At the DFT-PBEsol level, AlGaS₃ [Cc] shows an atomic volume of 23.9 Å3/atom.
According to HISS, In₂PAs [P1] has a computed maximum gap around the Fermi energy of 1.185 eV and a computed energy gap between occupied and unoccupied states of 1.185 eV.
According to DFT-r2SCAN, V₂GeO₆(100) [C2/m] (6.9 Å film) has a N(E) within ~0.2 eV of E_F of 0.135 states/eV per atom, a spin polarization ratio near the Fermi energy of 100 % and a largest single-site spin moment (m_max) of 0.892 μ_B.
At the DFT-HSE06 level, Ag on the Hg site (site 1 of 3) in BeHg₅Te₆ [Cm] (1 in 15) shows a substitutional energy of 0.69 eV.
At the DFT-r2SCAN level, the (001) surface of Ir2Ni [I4/mmm] (10.8 Å film) shows a vacuum work function of 5.68 eV.
At the DFT (LDA) level, Zr₂TaNb₂Fe [C2/m] shows a N(E) within ~0.4 eV of E_F of 0.927 states/eV per atom.
At the DFT-PBEsol level, Rb₂Na₂Cu₂SbP [Pm] (remark: doubtful: the gap is so narrow that the bands may be inverted) shows an electron band mass of 0.23 m_e.
According to MACE-MPA-0+D3(BJ) (machine-learned potential), Y₄Sc₂O₉ [P2₁/c] has a heat of formation of -3.66 eV per atom.
At the DFT-PBEsol level, LiPrO₂ [P2₁/c] shows a shortest nearest-neighbor distance of 1.891 angstrom.
According to DFT-r2SCAN, Rb₃ScBr₆ [R-3] has a unit-cell parameter a of 8.410 angstrom and a c-axis length of 18.95 angstrom.
According to vdW-DF2, the (11-20) surface of In3AlN3P [P3m1] (5.3 Å film) has an ionization potential of 5.20 eV.
At the PBEsol+D3(BJ) level, the (010) surface of SrSnS2 [P21/m] (6.2 Å film) (remark: doubtful: it includes the strain energy of another functional's geometry) shows a specific surface energy of 1.08 J m-2.
According to PBEsol+DMFT, lanthanum cobalt manganese oxide [R-3] has a maximum long-time d-shell magnetic moment in the paramagnetic phase of 2.970 μ_B and a largest instantaneous d-electron local moment of 3.156 μ_B.
According to DFT-PBEsol, the (100) surface of Mn2Pt5Zn [Pbam] (8.1 Å film) has a net magnetization of 1.09 Bohr magnetons per atom.
According to DFT-HSE06, Zr₄CSb₂As(11-20) [P-3m1] (5.4 Å film) has a computed E_g of 0.00 eV.
According to DFT-PBEsol, FeCoNi8 [P4/m] has an atomic volume of 10.5 Å3/atom.
At the MACE-MPA-0 (machine-learned potential) level, CrRh₂(10-10) [P6₃/mmc] (6.9 Å film) shows a specific surface energy of 2.22 J m-2.
According to SCAN+rVV10, MgZn₂SnSe₄ [I-42m] has a heat of formation of -0.68 eV per atom.
At the DFT-r2SCAN level, trivanadium tetrasulfide(010) [C2/m] (4.8 Å film) (remark: not the ground state) shows a mean NN distance of 2.272 angstrom, a vertical distance between the film's topmost and bottommost nuclei of 4.038 angstrom and a shortest nearest-neighbor distance of 2.220 angstrom.
According to DFT-r2SCAN, Sc2Ga3AlN6 [C2/m] has a unit-cell parameter a of 10.04 angstrom, a unit cell dimension b of 3.053 angstrom and a c-axis length of 8.539 angstrom.
According to r2SCAN+SOC, HfTi₃C₂N₂ [R-3m] has a N(E) within ~0.4 eV of E_F of 0.316 states/eV per atom.
At the r2SCAN+rVV10 level, the neutral B vacancy (next to 2 B and 8 Fe) in MnFe₆CoB₄ [Cmm2] (36-atom cell) shows a N(E) within ~0.4 eV of E_F of 0.515 states/eV per atom, a spin polarization ratio near the Fermi energy of -33.83 %, a cell spin magnetic moment of 55.36 μ_B and a largest single-site spin moment (m_max) of 2.807 μ_B.
According to DFT-HSE06, CuGe₂P₃(010) [Cc] (5.7 Å film) (remark: doubtful) has a vacuum work function of 5.26 eV.
According to PBEsol+D3, InAlSb₂(100) [P-4m2] (20.2 Å film) (remark: doubtful: it includes the strain energy of another functional's geometry) has a specific surface energy of 0.69 J m-2.
According to DFT-HSE06, Ca₃Ag₂Zn [Cmmm] (remark: doubtful: it includes the strain energy of another functional's geometry) has a heat of formation of -0.20 eV per atom.
At the rev-vdW-DF2 level, a freestanding sheet of SbSe₂ [P-3m1] (1 layer) shows a vacuum work function of 5.54 eV.
According to r2SCAN+D3(BJ), a freestanding sheet of InSbSSe₂ [P3m1] (1 layer) has a mean NN distance of 2.731 angstrom, a thickness excluding van der Waals radii of 6.375 angstrom and a unit-cell parameter a of 3.948 angstrom.
At the TM level, the (010) surface of CdSnZnO3 [P21/m] (4.4 Å film) shows a conduction band minimum below the vacuum level of 3.97 eV.
At the DFT (LDA) level, the neutral Mo vacancy (site 1 of 3) in WMo₃S₂Te₆ [Pm] (24-atom cell) shows a N(E) within ~0.4 eV of E_F of 0.440 states/eV per atom.
At the PET-OMat-S+D3(BJ) (machine-learned potential) level, Cs₂Na₃Br₅ [C2/m] shows an atomic volume of 34.4 Å3/atom.
At the DFT-PBEsol level, scandium orthovanadate(010) [P2/c] (10.4 Å film) shows a computed E_g of 2.22 eV. Experiment gives bulk ScVO4 (I41/amd) an optical gap of 3.49 eV (77 K, lowest band of the luminescence excitation spectrum).
According to MACE-MPA-0 (machine-learned potential), Zr4PtCu [P4/mmm] has a heat of formation of -0.44 eV per atom.